Simulation summary

At the r2SCAN shifted to the HSE06 gap + spin-orbit coupling level, Bi8 K2 Se13 in C2/m shows a n(0) of 3.89, an optical dielectric constant of 15.1, a n at 589 nm of 4.58, a Δn (long-wavelength limit) of 0.447, a birefringence (λ = 589 nm) of 0.468 and a direct optical absorption onset E_onset at 1 μm⁻¹ of 0.96 eV.
At the r2SCAN shifted to the HSE06 gap level, N4 Ta2 Zn1 in Fd-3m shows a n(0) of 3.15, an optical dielectric constant of 9.90, a n at 589 nm of 3.66, a direct optical absorption onset E_onset at 1 μm⁻¹ of 1.16 eV, a calculated energy difference ΔE (absorption onset minus band gap) of 0.03 eV and a direct optical absorption onset E_onset at 10 μm⁻¹ of 2.26 eV.
At the r2SCAN shifted to the HSE06 gap + spin-orbit coupling level, Cs2 F4 O2 U1 in C2/m shows a n(0) of 1.59, an optical dielectric constant of 2.53, a n at 589 nm of 1.60, a Δn (long-wavelength limit) of 0.137, a birefringence (λ = 589 nm) of 0.142 and a ν_d of 64.
According to r2SCAN shifted to the HSE06 gap + spin-orbit coupling, Bi1 Mg1 Rb1 Te3 in P21/m has a n(0) of 3.04, an optical dielectric constant of 9.27, a n at 589 nm of 3.19, a Δn (long-wavelength limit) of 0.537, a birefringence (λ = 589 nm) of 0.774 and a direct optical absorption onset E_onset at 1 μm⁻¹ of 1.37 eV.
According to r2SCAN shifted to the HSE06 gap, KNaNb2O6 (potassium sodium niobate) in Pm has a n(0) of 2.13, an optical dielectric constant of 4.53, a n at 589 nm of 2.20, a Δn (long-wavelength limit) of 0.085, a birefringence (λ = 589 nm) of 0.106 and a ν_d of 21. When KNaNb2O6 (alloy, Amm2) is measured, the electronic permittivity is 4.8 (99% dense, 295 K, oscillator fit to infrared reflectivity and THz spectra). When Na0.5K0.5NbO3 (alloy, Amm2) is measured, the refractive index is 2.23 (film, at 670 nm, along c, 298 K, approximate value, waveguide refractometry).
At the r2SCAN shifted to the HSE06 gap + spin-orbit coupling level, AgNpO4 in P21/c shows a n(0) of 2.55, an optical dielectric constant of 6.51, a n at 589 nm of 2.92, a Δn (long-wavelength limit) of 0.556, a birefringence (λ = 589 nm) of 1.062 and a direct optical absorption onset E_onset at 1 μm⁻¹ of 1.91 eV.
According to r2SCAN+U shifted to the HSE06 gap, CaCrO(PO4) in C2/c has a n(0) of 1.82, an optical dielectric constant of 3.32, a n at 589 nm of 1.85, a Δn (long-wavelength limit) of 0.160, a birefringence (λ = 589 nm) of 0.178 and a ν_d of 40.
At the r2SCAN+U shifted to the HSE06 gap level, Mn1 O7 P2 Zn1 in P21/c shows a n(0) of 1.68, an optical dielectric constant of 2.83, a n at 589 nm of 1.70, a Δn (long-wavelength limit) of 0.033, a birefringence (λ = 589 nm) of 0.035 and a ν_d of 69.
According to r2SCAN+rVV10 shifted to the HSE06 gap, Au1 Ba1 Pu1 Te3 in Cmcm has a n(0) of 2.92, an optical dielectric constant of 8.53, a n at 589 nm of 3.03, a Δn (long-wavelength limit) of 0.146, a birefringence (λ = 589 nm) of 0.300 and a direct optical absorption onset E_onset at 1 μm⁻¹ of 1.60 eV.
At the r2SCAN shifted to the HSE06 gap level, CdPuF5 in C2/c shows a n(0) of 1.50, an optical dielectric constant of 2.26, a n at 589 nm of 1.52, a Δn (long-wavelength limit) of 0.024, a birefringence (λ = 589 nm) of 0.025 and a ν_d of 47.
At the r2SCAN+rVV10 shifted to the HSE06 gap level, ZnAl2Br8 in C2/m shows a n(0) of 1.84, an optical dielectric constant of 3.38, a n at 589 nm of 1.88, a Δn (long-wavelength limit) of 0.056, a birefringence (λ = 589 nm) of 0.061 and a ν_d of 32.
According to r2SCAN+rVV10 shifted to the HSE06 gap, Cd1 Se4 Tl2 in I-4 has a n(0) of 3.07, an optical dielectric constant of 9.41, a n at 589 nm of 3.53, a Δn (long-wavelength limit) of 0.098, a birefringence (λ = 589 nm) of 0.033 and a direct optical absorption onset E_onset at 1 μm⁻¹ of 0.95 eV.
At the r2SCAN+rVV10 shifted to the HSE06 gap level, CsSb4O6I in P6/mmm shows a n(0) of 2.06, an optical dielectric constant of 4.24, a n at 589 nm of 2.15, a Δn (long-wavelength limit) of 0.167, a birefringence (λ = 589 nm) of 0.205 and a ν_d of 16.
At the r2SCAN+U shifted to the HSE06 gap level, Cl2 Co1 O6 Se2 Sr2 in P21/c shows a n(0) of 1.83, an optical dielectric constant of 3.37, a n at 589 nm of 1.86, a Δn (long-wavelength limit) of 0.080, a birefringence (λ = 589 nm) of 0.085 and a ν_d of 42.
At the r2SCAN shifted to the HSE06 gap level, As3 Sb1 Si2 Zn2 in C2 shows a n(0) of 3.35, an optical dielectric constant of 11.3, a n at 589 nm of 4.06, a Δn (long-wavelength limit) of 0.088, a birefringence (λ = 589 nm) of 0.264 and a direct optical absorption onset E_onset at 1 μm⁻¹ of 1.56 eV.
According to r2SCAN+rVV10 shifted to the HSE06 gap, Eu1 H2 I2 Sr1 in P4mm has a n(0) of 2.00, an optical dielectric constant of 4.01, a n at 589 nm of 2.07, a Δn (long-wavelength limit) of 0.019, a birefringence (λ = 589 nm) of 0.019 and a ν_d of 18.
At the r2SCAN+rVV10 shifted to the HSE06 gap level, C6H10S2 in P21/c shows a n(0) of 1.77, an optical dielectric constant of 3.15, a n at 589 nm of 1.81, a Δn (long-wavelength limit) of 0.156, a birefringence (λ = 589 nm) of 0.176 and a ν_d of 28.
At the r2SCAN+rVV10 shifted to the HSE06 gap level, Cl6 F2 Sr1 in P-1 shows a n(0) of 1.83, an optical dielectric constant of 3.35, a n at 589 nm of 1.93, a Δn (long-wavelength limit) of 0.447, a birefringence (λ = 589 nm) of 0.619 and a ν_d of 7.6.
At the r2SCAN shifted to the HSE06 gap level, Ag1 Ba2 Cu1 F2 Se2 in P-4m2 shows a n(0) of 2.29, an optical dielectric constant of 5.22, a n at 589 nm of 2.44, a Δn (long-wavelength limit) of 0.095, a birefringence (λ = 589 nm) of 0.155 and a direct optical absorption onset E_onset at 1 μm⁻¹ of 2.46 eV.
At the r2SCAN+rVV10 shifted to the HSE06 gap level, Br8 Cd1 K3 Na3 in R-3m shows a n(0) of 1.69, an optical dielectric constant of 2.85, a n at 589 nm of 1.72, a Δn (long-wavelength limit) of 0.000, a birefringence (λ = 589 nm) of 0.000 and a ν_d of 33.
According to r2SCAN shifted to the HSE06 gap, ordered Mg0.2Zn0.8Se in P3m1 has a n(0) of 2.38, an optical dielectric constant of 5.64, a n at 589 nm of 2.52, a Δn (long-wavelength limit) of 0.006, a birefringence (λ = 589 nm) of 0.001 and a direct optical absorption onset E_onset at 1 μm⁻¹ of 2.58 eV.
According to r2SCAN shifted to the HSE06 gap, Cu1 F6 K2 Rb1 in P21/c has a n(0) of 1.48, an optical dielectric constant of 2.20, a n at 589 nm of 1.50, a Δn (long-wavelength limit) of 0.008, a birefringence (λ = 589 nm) of 0.009 and a ν_d of 32.
According to r2SCAN+rVV10 shifted to the HSE06 gap, C24H36N2O4S2 in P-1 has a n(0) of 1.68, an optical dielectric constant of 2.82, a n at 589 nm of 1.71, a Δn (long-wavelength limit) of 0.182, a birefringence (λ = 589 nm) of 0.209 and a ν_d of 32.
At the r2SCAN+rVV10 shifted to the HSE06 gap level, C7H3NO4Pb in P21/c shows a n(0) of 1.87, an optical dielectric constant of 3.48, a n at 589 nm of 1.91, a Δn (long-wavelength limit) of 0.160, a birefringence (λ = 589 nm) of 0.178 and a ν_d of 25.
At the r2SCAN+U shifted to the HSE06 gap level, Cl1 O2 Sb1 V1 in P21/m shows a n(0) of 2.22, an optical dielectric constant of 4.93, a n at 589 nm of 2.33, a Δn (long-wavelength limit) of 0.119, a birefringence (λ = 589 nm) of 0.141 and a direct optical absorption onset E_onset at 1 μm⁻¹ of 2.50 eV.
At the r2SCAN+rVV10 shifted to the HSE06 gap level, Cu1 Rb1 S3 Th1 in Cmcm shows a n(0) of 2.29, an optical dielectric constant of 5.25, a n at 589 nm of 2.41, a Δn (long-wavelength limit) of 0.215, a birefringence (λ = 589 nm) of 0.270 and a ν_d of 14.
According to r2SCAN+U shifted to the HSE06 gap, Ag1 Mn1 O2 in Cmcm has a n(0) of 2.40, an optical dielectric constant of 5.76, a n at 589 nm of 2.55, a Δn (long-wavelength limit) of 0.271, a birefringence (λ = 589 nm) of 0.339 and a direct optical absorption onset E_onset at 1 μm⁻¹ of 2.69 eV.
According to r2SCAN+rVV10 shifted to the HSE06 gap, B1 F3 H2 O1 in P21/c has a n(0) of 1.37, an optical dielectric constant of 1.87, a n at 589 nm of 1.37, a Δn (long-wavelength limit) of 0.028, a birefringence (λ = 589 nm) of 0.028 and a ν_d of 150.
At the r2SCAN shifted to the HSE06 gap level, Li2Sr2PuN4 in C2/m shows a n(0) of 3.05, an optical dielectric constant of 9.27, a Δn (long-wavelength limit) of 1.312, a birefringence (λ = 589 nm) of 2.315, a direct optical absorption onset E_onset at 1 μm⁻¹ of 1.72 eV and a calculated energy difference ΔE (absorption onset minus band gap) of 0.15 eV.
According to r2SCAN+rVV10 shifted to the HSE06 gap, C30H28S2 in P-1 has a n(0) of 1.89, an optical dielectric constant of 3.56, a n at 589 nm of 1.97, a Δn (long-wavelength limit) of 0.555, a birefringence (λ = 589 nm) of 0.682 and a ν_d of 12.
At the r2SCAN shifted to the HSE06 gap level, Ba1 Cu1 Na1 O2 in P2/c shows a n(0) of 1.96, an optical dielectric constant of 3.83, a n at 589 nm of 2.02, a Δn (long-wavelength limit) of 0.043, a birefringence (λ = 589 nm) of 0.053 and a ν_d of 21.
At the r2SCAN+rVV10 shifted to the HSE06 gap level, Cu1 Rb5 Sb2 in R-3m shows a n(0) of 2.50, an optical dielectric constant of 6.24, a n at 589 nm of 3.28, a Δn (long-wavelength limit) of 0.357, a birefringence (λ = 589 nm) of 0.910 and a direct optical absorption onset E_onset at 1 μm⁻¹ of 2.10 eV.